Simulation summary

MoZrS<sub>4</sub> in Pmmn, +3.6% strain applied along the [100] axis; r2SCAN+D3(BJ) (remark: without LO-TO splitting); highest zone-center phonon: 384 cm-1
LiSb<sub>3</sub>O<sub>4</sub>Cl<sub>2</sub> in Amm2; r2SCAN; electron effective mass: 0.57 m_e
HfZrO2 in P321; r2SCAN; density: 9.898 g/cm³; mean distance to the nearest neighbour: 2.171 Å; lattice constant a: 5.247 Å; lattice constant c: 6.369 Å; mean distance from Zr to its 3 nearest neighbours: 2.214 Å; mean distance from Hf to its 3 nearest neighbours: 2.204 Å
SnPb<sub>3</sub>S<sub>4</sub> in R-3m; SG4; lowest optical phonon at the zone centre (negative if imaginary): 41.15 cm⁻¹
RhSc<sub>2</sub>Mg in P4mm, under 6 GPa; HSE06; density of states within about 0.2 eV of the Fermi level: 0.338 states/eV per atom; spin polarisation near the Fermi level: 50.38 %; largest spin moment on one atom: 0.593 μB
GaAl3AsP2Sb in Cm; r2SCAN; volume: 23 Å³/atom
Ti3Au in I4/mmm; PET-MAD-S 1.6 (machine-learned potential); formation energy: -0.3 eV/atom
Ta<sub>4</sub>BiIn<sub>3</sub>O<sub>16</sub> in P1; HSE06; volume: 12 Å³/atom
In7P2As2Sb3 in R3m; PBE0; calculated smallest direct gap: 0.399 eV
ZnMoTiHf in F-43m; r2SCAN; electron-phonon coupling constant λ: 0.825; electrons' mean free path at 300 K: 2.665 nm
titanite-type CaGe<sub>2</sub>O<sub>5</sub> in C2/c; r2SCAN+D3(BJ); static dielectric constant: 11 [observed: CaGe2O5 (phase not stated): static permittivity 10.9 (ceramic, at 10 GHz)]
galena (PbS) in Fm-3m; r2SCAN0; calculated band gap: 1.6 eV [observed: band gap 0.41 eV (direct)]
RhIrP<sub>2</sub>S<sub>2</sub> in P2<sub>1</sub>; HSE06; density: 7.824 g/cm³; mean distance to the nearest neighbour: 2.214 Å; lattice constant a: 5.633 Å; lattice constant b: 5.633 Å; lattice constant c: 5.633 Å; β of the conventional cell: 90.01 °
Ga<sub>2</sub>AlCr<sub>6</sub>C<sub>3</sub> in C2/m; MACE-MPA-0 (machine-learned potential); formation energy: -0.2 eV/atom
AlIn<sub>3</sub>PSb<sub>3</sub> in P3m1; HSE06; density of states within about 0.2 eV of the Fermi level: 0.028 states/eV per atom
L12 Pt<sub>3</sub>V, +1.5% strain applied along the [001] axis; GAM (remark: doubtful); magnetic moment: 0.3 μB/atom [observed: unstrained Pt3V (Pm-3m): saturation moment per atom 0.025 μB (4.2 K, high-field magnetization to 150 kOe)]